Crystal & Symmetry & System & Functional & Remark & Result & expt. \\
\hline
Pb2Zn2Se3Te & P3m1 & - & BEEF-vdW & - & volume per atom 33 Å³ per atom & - \\
Pd7Al & I4/mmm & - & GGA-PBEsol & - & density of states N(E) averaged over approximately E$_{F}$ ± 0.2 eV 1.109 states/eV per atom & - \\
FeMnNiPd & #47 & - & GGA-PBEsol & - & mass per unit volume 9.410 g cm⁻³; mean nearest-neighbour distance 2.576 Å; lattice constant a 3.637 Å; unit-cell edge length b 3.649 Å; lattice parameter c 3.669 Å; mean bond length between the Pd site and its 12 nearest neighbours 2.582 Å & - \\
CaPb3 & Pm-3m & -3% biaxial strain in the (001) plane & GGA-PBEsol & - & strain energy 9.136 meV atom⁻¹; mean in-plane stress (negative in compression) -1.769 GPa & - \\
PbFe2F6 & P-31m & - & GGA-PBEsol & - & calculated band gap 0.0 eV & - \\
S$_{6}$Sn$_{2}$Ta & #148 & - & HSE12s & - & density of states N(E) averaged over approximately E$_{F}$ ± 0.2 eV 0.194 states/eV per atom & - \\
palladium(II) fluoride (PdF$_{2}$) & #225 & - & rSCAN & - & calculated band gap 0.0 eV & - \\
diiron boride (Fe$_{2}$B) & #140 & 1.5 GPa & MVS & - & density of states N(E) averaged over approximately E$_{F}$ ± 0.2 eV 0.465 states/eV per atom; DOS spin polarization near E$_{F}$ -56.82 %; maximum spin magnetic moment on a single atom 2.431 Bohr magnetons & Fe2B (tetragonal CuAl2-type, I4/mcm) at ambient pressure: ordered moment = 1.9 μB (for Fe) \\
CeFe2Ga3 & P6/mmm & - & TM & doubtful & density of states N(E) averaged over approximately E$_{F}$ ± 0.4 eV 1.316 states/eV per atom; maximum spin magnetic moment on a single atom 2.077 Bohr magnetons & - \\
LiCe2RuO6 & C2/m & - & GGA-PBEsol & - & mean bond length between the Ce site and its 5 nearest neighbours 2.288 Å & - \\
Hg$_{3}$PbS$_{2}$Se$_{2}$ & #35 & - & PET-MAD-S 1.6 (machine-learned potential) & - & volume per atom 28 Å³ per atom & - \\
CNbTi & #164 & P-3m1 ordering, 12% unlike pairs & r2SCAN+rVV10 & - & calculated band gap 0.0 eV & - \\
SnSi4C3Ge2 & Imm2 & - & rev-vdW-DF2 & - & calculated band gap 0.0 eV & - \\
C$_{14}$H$_{24}$Ge$_{2}$ & #12 & - & PBEsol0 & - & calculated band gap 6.5 eV & - \\
Ge$_{2}$Se$_{6}$Te & #12 & (010) in-plane biaxial strain of +0.8% & HSE & - & calculated band gap 0.0 eV & - \\
C$_{10}$H$_{4}$Br$_{2}$N$_{4}$S$_{4}$ & #14 & 2 GPa & TASK & - & harmonic mean of the directional hole effective masses 1.144 m₀ & - \\
Li4Sr4Bi3Sb & I4mm & -0.75% uniaxial strain along [100] & GW (G0W0@r2SCAN) & - & calculated band gap 1.5 eV & - \\
Co$_{2}$Cr & #8 & - & GGA-PBEsol & - & density of states N(E) averaged over approximately E$_{F}$ ± 0.2 eV 1.307 states/eV per atom; DOS spin polarization near E$_{F}$ 3.85 %; maximum spin magnetic moment on a single atom 0.472 Bohr magnetons & - \\
C$_{8}$H$_{2}$F$_{4}$O$_{4}$ & #12 & 4.5 GPa & PET-MAD-S 1.6+D3(BJ) (machine-learned potential) & - & volume per atom 10 Å³ per atom & - \\
F$_{6}$MgRe & #148 & 10 GPa & r²SCAN & doubtful: two programs disagree under PBEsol & maximum spin magnetic moment on a single atom 2.583 Bohr magnetons & - \\
ordered Zn$_{0.25}$Cd$_{0.75}$Se$_{0.25}$Te$_{0.75}$ & #38 & - & PET-MAD-S 1.6 (machine-learned potential) & - & enthalpy of formation -0.6 eV/atom & - \\
Ag$_{2}$HgS$_{2}$Se$_{2}$Si & #5 & - & GGA-PBEsol & doubtful: the gap is so narrow that the bands may be inverted & harmonic mean of the directional hole effective masses 0.920 m₀ & - \\
ordered Cd$_{0.2}$Mg$_{0.4}$Zn$_{0.4}$Se$_{0.2}$Te$_{0.8}$ & #8 & - & optPBE-vdW & - & effective mass of electrons 0.13 m₀ & - \\
As$_{2}$O$_{2}$S$_{3}$ & #15 & - & TASK & doubtful & density of states N(E) averaged over approximately E$_{F}$ ± 0.4 eV 0.204 states/eV per atom & - \\